DFT results

Ge2Bi2STe4 [R3m, #160], neutral Bi on the Ge site (next to 3 S), relative to the pure elements, supercell of 36 atoms
functional: DFT (LDA)
remark: doubtful: it includes the strain energy of another functional's geometry
formation energy E_f: -0.3 eV

β-mercury sulfide, substitutional Zn impurity at the Hg site, with 12.5% zinc
functional: hybrid DFT (HSE06)
remark: doubtful: differences from other cells or methods may come from unequal k-meshes, smearings or other settings
computed largest gap near EF: 0.675 eV
computed occupied-unoccupied gap: 0.675 eV
experiment: HgS (F-43m): optical gap 0.54 eV (film, absorption edge from transmission and reflection)

tetragonal calcium disilicide, substitutional Hf impurity at the Ca site, on 1 of 10 sublattice sites
functional: PET-MAD-S 1.6 (machine-learned potential)
substitution energy: 1.4 eV

rubidium hydrosulfide (RbHS) [R3m, #160], (11-20) face, 7.7 Å slab
functional: DFT (r2SCAN)
electron affinity (EA): 1.3 eV

D019 Ti3Sn [P63/mmc], Ni substituting for Sn, 1 in 6
functional: DFT (r2SCAN)
N(E) within ~0.4 eV of EF: 1.130 states/eV per atom

La6NiSn2 [Fm-3m, #225]
functional: DFT-PBEsol
incompressibility: 44 GPa

Ge3PO4F3 [P1, #1]
functional: hybrid DFT (HSE06)
formation energy from the elements: -1.9 eV/atom

Sc3NO3 [P2_1/m, #11], (010) face, 4.7 Å slab
functional: DFT (r2SCAN)
surface energy per unit area: 1.9 J/m^2

PdNi2Ge2 [P1, #1], substitutional In impurity at the Pd site (12-fold site), on 1 of 6 sublattice sites
functional: DFT (r2SCAN)
N(E) within ~0.4 eV of EF: 0.419 states/eV per atom

γ-Ba4Ta2O9 [P6_3/m, #176], substitutional In impurity at the Ta site, on 1 of 4 sublattice sites
functional: BEEF-vdW
computed largest gap near EF: 3.606 eV
computed occupied-unoccupied gap: 0.000 eV

CaMgAu5 [I-4m2, #119]
functional: r2SCAN+D3(BJ)-ATM+SOC
formation energy from the elements: -0.6 eV/atom

Sr2Pt4AlGe3 [P-4m2, #115], substitutional In impurity at the Ge site (4-fold site), on 1 of 12 sublattice sites
functional: HSE12
N(E) within ~0.4 eV of EF: 0.391 states/eV per atom

TaNbTe8 [P422, #89]
functional: DFT-PBEsol
shear modulus (VRH average): 21.77 GPa
VRH Young's modulus: 55.34 GPa
max. Γ phonon freq. (computed cell): 222.5 cm-1
Poisson's ratio (Hill): 0.271
longitudinal sound speed in the polycrystalline material: 3.026 km s⁻¹
shear sound speed (polycrystalline): 1.696 km s⁻¹

Pt7Cu [Fm-3m, #225], substitutional Fe impurity at the Pt site (next to 12 Pt), on 1 of 28 sublattice sites
functional: DFT (r2SCAN)
N(E) within ~0.4 eV of EF: 1.012 states/eV per atom
degree of spin polarisation around EF: -0.21 %
largest single-site spin moment (m_max): 3.510 μB

Cs2NiH4 [I4/mmm], (100) surface, 12.2 Å film
functional: MACE-MPA-0 (machine-learned potential)
surface energy per unit area: 0.3 J/m^2

TaNbN2 [P-3m1, #164], neutral N vacancy, relative to the pure elements, supercell of 36 atoms
functional: DFT-PBEsol
formation energy E_f: 4.0 eV